{"compound": "3C-aluminum nitride", "method": "PBE0", "calculated smallest direct gap [eV]": 6.432, "measured": "AlN (F-43m): smallest direct gap = 5.93 eV (film, spectroscopic ellipsometry)"}
{"compound": "WMoS2Te2", "space_group": "P3m1", "system": "+4.5% biaxial strain parallel to (0001)", "method": "PBE+D3(BJ)", "remark": "without LO-TO splitting", "highest zone-center phonon [cm⁻¹]": 389}